First-principles data

* orthorhombic SnGe2SiO8 (space group Pmmm), -1.5% biaxial strain parallel to (001): rigid-ion Morse (force field) strain energy Es 9.734 meV per atom, half-trace of the in-plane stress tensor (compression negative) -10.97 GPa
* pyrochlore Cd2Ta2O7: HSE06@PBE calculated direct gap Eg,dir 3.937 eV
* hexagonal ZnS (space group P63/mmc), NiAs-type before relaxation: PET-MAD-S 1.6+D3(BJ) (machine-learned potential) average volume per atom 16 Å3/atom; vs experiment: ZnS (10-layer polytype, P63mc): volume = 19.76 Å³/atom (diffraction)
* trigonal B2AsSb (space group P3m1), -2.4% biaxial strain parallel to (0001): GGA-PBE strain energy Es 18.91 meV per atom, half-trace of the in-plane stress tensor (compression negative) -8.017 GPa
* orthorhombic Cd2ZnTe3 (space group Cmc21): GGA-PBE average volume per atom 34 Å3/atom
* TiSnS2Se2 (space group P2/m), -1% biaxial strain in the (100) plane: PBE+D3(BJ) distance from tin to the furthest atom in its first coordination sphere 2.713 Å, (100) out-of-plane strain 1.224 %
* Fe2MnNi (space group R-3m): SevenNet-0 (machine-learned potential) Hill shear modulus 69.83 GPa, Hill-averaged Young's modulus 184.7 GPa, elastic stiffness c11 309.6 GPa, elastic stiffness c12 95.83 GPa, elastic stiffness c13 79.48 GPa, elastic stiffness c33 447.6 GPa
* rhombohedral BiSbTe3 (space group R3m), (0001) plane strained biaxially by -2.25%, remaining dimensions unchanged: HSE calculated direct gap Eg,dir 0.318 eV
* CsCl-type CsBr: GW (G₀W₀@LDA) calculated direct gap Eg,dir 6.699 eV; vs experiment: band gap = 7.3 eV
* monoclinic Y2ScGaAlN5 (space group Cm), +0.75% axial strain in the [100] direction: GGA-PBEsol average volume per atom 12 Å3/atom
* tetragonal TiMoAl6 (space group P4/mmm), +1% axial strain in the [001] direction: LDA average volume per atom 15 Å3/atom
* Cr3MoO12 (space group Cmmm): PET-OMat-S (machine-learned potential) (remark: without LO-TO splitting) highest phonon wavenumber at q = 0 (without LO–TO splitting) 746 1/cm
* Sr2HfTiO6 (space group P4/mmm), at 3 GPa: r²SCAN volumetric change -1.578 %
* Hg2Mg3S4Se (space group R3m): WC average volume per atom 25 Å3/atom
* rhombohedral SnSiO3 (space group R32): MACE-MPA-0 (machine-learned potential) (remark: without LO-TO splitting) highest phonon wavenumber at q = 0 (without LO–TO splitting) 730 1/cm
* trigonal InAlAsSb (space group P3m1), (10-10) plane strained biaxially by +1.5%, remaining dimensions unchanged: HSE (remark: doubtful: the step to a band edge, which was taken from another method's bands, may not hold here) calculated E_gap 0.5 eV
* monoclinic TiSi2O6 (space group C2): GGA-PBE calculated direct gap Eg,dir 4.196 eV
* TaNbCo4 (space group F-43m), +2% uniaxial strain along [001]: PET-OMat-S (machine-learned potential) strain energy Es 3.724 meV per atom, applied uniaxial stress (σ > 0 for tension) 4.668 GPa
* tetragonal Mg5Cu2O7 (space group I4/mmm): SevenNet-0 (machine-learned potential) average volume per atom 10 Å3/atom
* monoclinic ordered Ge0.25Si0.75 (space group P2/m), +0.8% biaxial strain parallel to (001): GFN1-xTB (tight binding) (remark: doubtful: the gap is so narrow that the bands may be crossed or inverted) calculated direct gap Eg,dir 0.452 eV
* NiZrO3 (space group R3c): r²SCAN total magnetic moment per atom 0.0 μ_B/atom
* AgScOSe (space group Pmm2): LDA (remark: doubtful: it includes the strain energy of another functional's geometry) formation energy from the elements -1.3 eV/atom
* orthorhombic ordered AgI0.5Br0.5 (space group Amm2): HSE06@PBE calculated direct gap Eg,dir 2.153 eV
* delta′-NbN: GGA-PBE lowest zone-center optical phonon frequency (negative if imaginary) 168.8 1/cm
* monoclinic NaLiIr2O4 (space group P2/m): GGA-PBE (remark: doubtful) directionally averaged hole effective mass (harmonic mean) 2.352 m0
* shandite-type Rh3Pb2S2: GGA-PBE electronic DOS in a window of about ±0.2 eV centered on the Fermi energy 0.525 states/eV per atom
* orthorhombic ordered Ga0.75Al0.25P (space group Amm2), -2% biaxial strain parallel to (001): PET-OMAD-S (machine-learned potential) strain energy Es 6.224 meV per atom, half-trace of the in-plane stress tensor (compression negative) -2.526 GPa
* Cd3S2Se (space group P-3m1), +1% biaxial strain in the (10-10) plane: r²SCAN (remark: doubtful: it includes the strain energy of another functional's geometry) strain energy Es -0.756 meV per atom
* Si5GeN8 (space group Pm): r²SCAN lattice parameter a 7.659 Å, cell length b 2.934 Å, unit cell dimension c 7.684 Å, crystal density 3.603 g/cc, mean nearest-neighbour (NN) spacing 1.736 Å, conventional unit-cell parameter β 119.8 deg
* AuCu3-type ScIn3 (space group Pm-3m): GGA-PBEsol electronic DOS in a window of about ±0.2 eV centered on the Fermi energy 0.515 states/eV per atom
* tetragonal PbHfO2S (space group P4/mmm), under an applied pressure of 3 GPa: GGA-PBE lowest zone-center optical phonon frequency (negative if imaginary) -155.4 1/cm
* orthorhombic ordered Ta0.5Nb0.5Sb (space group Imm2), +1.6% biaxial strain parallel to (100): GGA-PBEsol strain energy Es 4.050 meV per atom, half-trace of the in-plane stress tensor (compression negative) 2.196 GPa